Calculated properties

PBE0@PBE gives a neutral Si-on-C antisite (site 3 of 4) in SnSi3C4 in P3m1 (under -1.5% of biaxial strain in the (0001) plane (on the ordered crystal's own axes), 32-atom cell) a computed widest gap near the Fermi level of 1.718 eV and a computed gap between filled and empty levels of 1.718 eV.
PBEsol gives a (10-10) thin film of ZnO (approximately 8 Å thick, with Se on the outermost O sites) a mean distance to the nearest neighbour of 2.021 Å, a height between the outermost atoms of 8.370 Å and a distance from a replaced site to the nearest atom of the rest of the film of 2.332 Å.
PET-OMat-S (machine-learned potential) predicts that CaCl2-type CaBr2 has a volume of 34.4 Å³/atom. In the lab, it shows a volume of 32.74 Å³/atom (diffraction).
LDA predicts that CdHgSTe in P3m1 (remark: without LO-TO splitting) has a highest zone-center phonon frequency of 268 cm-1.